Computed values

tetragonal ordered W₀.₅Mo₀.₅O₃ (P4mm, #99), -0.8% [100] uniaxial strain
functional: PBE
remark: doubtful
lattice constant c: 4.122 Å

14H-silicon carbide, +1.5% biaxial strain parallel to (101̄0)
functional: r2SCAN
lattice constant c: 35.76 Å
density: 3.143 g/cm³
mean distance to the nearest neighbour: 1.890 Å
shortest distance from C to its first shell of neighbours: 1.889 Å
longest distance from C to its first shell of neighbours: 1.918 Å
strain normal to the (10-10) plane: -0.435 %
experiment: unstrained SiC (4-layer polytype, P63mc): density = 3.19 g/cm³ (ceramic, sintered, mixed 4H/6H, powder with 0.22 wt% O); unstrained SiC (P3m1): a = 3.08, c = 35.277 Å (diffraction)

tetragonal ordered Zr₀.₂Ti₀.₈N (I4/m, #87), -2.4% [100] uniaxial strain
functional: PBE
lattice constant c: 4.363 Å
density: 5.842 g/cm³
mean distance to the nearest neighbour: 2.088 Å
shortest distance from Ti to its first shell of neighbours: 2.047 Å
longest distance from Ti to its first shell of neighbours: 2.183 Å
mean transverse strain: 0.506 %

rhombohedral ordered Si₀.₅Ge₀.₂₅Sn₀.₂₅ (R3m, #160), -3% biaxial strain parallel to (101̄0)
functional: PBE
lattice constant c: 19.73 Å
density: 4.320 g/cm³
mean distance to the nearest neighbour: 2.435 Å
shortest distance from Ge to its first shell of neighbours: 2.375 Å
longest distance from Ge to its first shell of neighbours: 2.567 Å
strain normal to the (10-10) plane: 1.865 %

Lu2AsPO8 (I-4m2), -1.6% biaxial strain in the (100) plane
functional: PBEsol
lattice constant c: 5.957 Å
density: 7.003 g/cm³
mean distance to the nearest neighbour: 1.713 Å
shortest distance from Lu to its first shell of neighbours: 2.140 Å
longest distance from Lu to its first shell of neighbours: 2.355 Å
strain normal to the (100) plane: 0.882 %

D022 Mn3Ga (I4/mmm), +3% uniaxial strain along [100]
functional: PBEsol
lattice constant c: 6.953 Å
density: 8.050 g/cm³
mean distance to the nearest neighbour: 2.501 Å
shortest distance from Mn to its first shell of neighbours: 2.491 Å
longest distance from Mn to its first shell of neighbours: 2.641 Å
mean transverse strain: -1.315 %
experiment: unstrained Mn3Ga (D022, I4/mmm): a = 3.901, c = 7.12 Å; unstrained Mn3Ga (tetragonal, I4/mmm): density = 7184 kg/m³ (300 K, from X-ray cell)

rhombohedral Li₉NP₂ (R3̄m, #166), -3% biaxial strain parallel to (101̄0)
functional: PBEsol
lattice constant c: 12.89 Å
density: 1.244 g/cm³
mean distance to the nearest neighbour: 2.119 Å
shortest distance from Li to its first shell of neighbours: 1.857 Å
longest distance from Li to its first shell of neighbours: 2.639 Å
strain normal to the (10-10) plane: 0.581 %

Zr3Se5Te (P3m1)
functional: r²SCAN+D3(BJ)
remark: doubtful
lattice constant c: 18.84 Å

tetragonal hafnium niobium nitride (Hf₄NbN₅) (I4/mmm, #139), +2.4% biaxial strain parallel to (100)
functional: PBE
lattice constant c: 23.19 Å
density: 12.28 g/cm³
mean distance to the nearest neighbour: 2.251 Å
shortest distance from N to its first shell of neighbours: 2.219 Å
longest distance from N to its first shell of neighbours: 2.354 Å
strain normal to the (100) plane: -1.649 %

WGeSi (I4mm), +0.75% biaxial strain in the (100) plane
functional: PBEsol
lattice constant c: 8.076 Å
density: 11.00 g/cm³
mean distance to the nearest neighbour: 2.640 Å
shortest distance from W to its first shell of neighbours: 2.638 Å
longest distance from W to its first shell of neighbours: 2.758 Å
strain normal to the (100) plane: -0.419 %

SO2 (P41212)
functional: PBE
remark: doubtful
lattice constant c: 7.614 Å

hexagonal LiPd intermetallic (P6̄m2, #187), +1.5% biaxial strain parallel to (101̄0)
functional: PBEsol
lattice constant c: 4.205 Å
density: 6.845 g/cm³
mean distance to the nearest neighbour: 2.627 Å
shortest distance from Pd to its first shell of neighbours: 2.627 Å
longest distance from Pd to its first shell of neighbours: 2.783 Å
strain normal to the (10-10) plane: -0.990 %
experiment: unstrained LiPd (P-6m2): a = 2.767, c = 4.149 Å (diffraction)

defect chalcopyrite Al₂CdTe₄, +2% [100] uniaxial strain
functional: PBE
lattice constant c: 11.84 Å
density: 4.729 g/cm³
mean distance to the nearest neighbour: 2.693 Å
shortest distance from Cd to its first shell of neighbours: 2.883 Å
longest distance from Cd to its first shell of neighbours: 2.883 Å
mean transverse strain: -0.574 %
experiment: unstrained Al2CdTe4 (I-4): a = 6.011, c = 12.21 Å (powder); unstrained Al2CdTe4 (defect chalcopyrite (uncertain), I-4): density = 5.1 g/cm³

trigonal Nb₃Se₄Te₄V (P3m1, #156), +3% biaxial strain parallel to (101̄0)
functional: PBE+D3(BJ)
lattice constant c: 26.02 Å
density: 6.894 g/cm³
mean distance to the nearest neighbour: 2.656 Å
shortest distance from Nb to its first shell of neighbours: 2.591 Å
longest distance from Nb to its first shell of neighbours: 2.792 Å
strain normal to the (10-10) plane: -1.802 %

wurtzite gallium antimonide (P6₃mc, #186), -1% biaxial strain parallel to (101̄0)
functional: PBEsol
lattice constant c: 7.028 Å
density: 5.653 g/cm³
mean distance to the nearest neighbour: 2.630 Å
shortest distance from Sb to its first shell of neighbours: 2.630 Å
longest distance from Sb to its first shell of neighbours: 2.638 Å
strain normal to the (10-10) plane: 0.647 %
experiment: unstrained GaSb (sphalerite, F-43m): density = 5.619 g/cm³

AuGaNI (R3m)
functional: r2SCAN
remark: doubtful: two programs disagree under PBEsol
lattice constant c: 30.55 Å

hexagonal scandium monotelluride (P6₃/mmc, #194), +3% [112̄0] uniaxial strain
functional: r2SCAN
lattice constant c: 13.61 Å
density: 5.561 g/cm³
mean distance to the nearest neighbour: 2.919 Å
shortest distance from Sc to its first shell of neighbours: 2.898 Å
longest distance from Sc to its first shell of neighbours: 3.010 Å
mean transverse strain: -0.948 %
experiment: unstrained ScTe (P63/mmc): a = 4.097, c = 13.602 Å (293 K, diffraction); unstrained ScTe (hexagonal, P63/mmc): density = 5.65 g/cm³ (298 K)

trigonal gold aluminum selenide (AuAlSe₂) (P3m1, #156)
functional: PBE
remark: doubtful
lattice constant c: 6.849 Å

trigonal AlGa₃N₅PSc₂ (P3, #143), +4.5% biaxial strain parallel to (112̄0)
functional: PBEsol
lattice constant c: 5.568 Å
density: 4.231 g/cm³
mean distance to the nearest neighbour: 2.012 Å
shortest distance from P to its first shell of neighbours: 2.349 Å
longest distance from P to its first shell of neighbours: 2.804 Å
strain normal to the (11-20) plane: -3.475 %

trigonal indium aluminum antimonide (InAl₅Sb₆) (P31m, #157), +1.2% biaxial strain parallel to (101̄0)
functional: PBE
lattice constant c: 7.394 Å
density: 4.282 g/cm³
mean distance to the nearest neighbour: 2.718 Å
shortest distance from Al to its first shell of neighbours: 2.688 Å
longest distance from Al to its first shell of neighbours: 2.736 Å
strain normal to the (10-10) plane: -0.701 %

ruthenium metal, +2.25% biaxial strain parallel to (101̄0)
functional: r2SCAN
lattice constant c: 4.359 Å
density: 12.01 g/cm³
mean distance to the nearest neighbour: 2.677 Å
shortest distance from Ru to its first shell of neighbours: 2.677 Å
longest distance from Ru to its first shell of neighbours: 2.770 Å
strain normal to the (10-10) plane: -1.339 %
experiment: unstrained Ru (P63/mmc): a = 2.706, c = 4.281 Å (single crystal, 293 K, X-ray diffraction), density = 12.45 g/cm³ (wrought metal)

Zr2Al3C4 (P63/mmc), -2% uniaxial strain along [11-20]
functional: PBE
lattice constant c: 22.38 Å
density: 4.809 g/cm³
mean distance to the nearest neighbour: 2.105 Å
shortest distance from Al to its first shell of neighbours: 1.922 Å
longest distance from Al to its first shell of neighbours: 2.060 Å
mean transverse strain: 0.439 %
experiment: Zr2Al3C4 (P63/mmc): c = 22.2 Å (film, X-ray diffraction); unstrained Zr2Al3C4 (P63mc): density = 4.73 g/cm³ (ceramic)

tetragonal Co₄Al₃Fe intermetallic (P4/mmm, #123), +1% biaxial strain parallel to (100)
functional: PBE
lattice constant c: 2.913 Å
density: 6.568 g/cm³
mean distance to the nearest neighbour: 2.471 Å
shortest distance from Co to its first shell of neighbours: 2.460 Å
longest distance from Co to its first shell of neighbours: 2.915 Å
strain normal to the (100) plane: -1.089 %

Ga3PAs2 (P63mc), +1.6% biaxial strain in the (10-10) plane
functional: PBEsol
lattice constant c: 19.79 Å
density: 4.844 g/cm³
mean distance to the nearest neighbour: 2.415 Å
shortest distance from P to its first shell of neighbours: 2.394 Å
longest distance from P to its first shell of neighbours: 2.415 Å
strain normal to the (10-10) plane: -0.895 %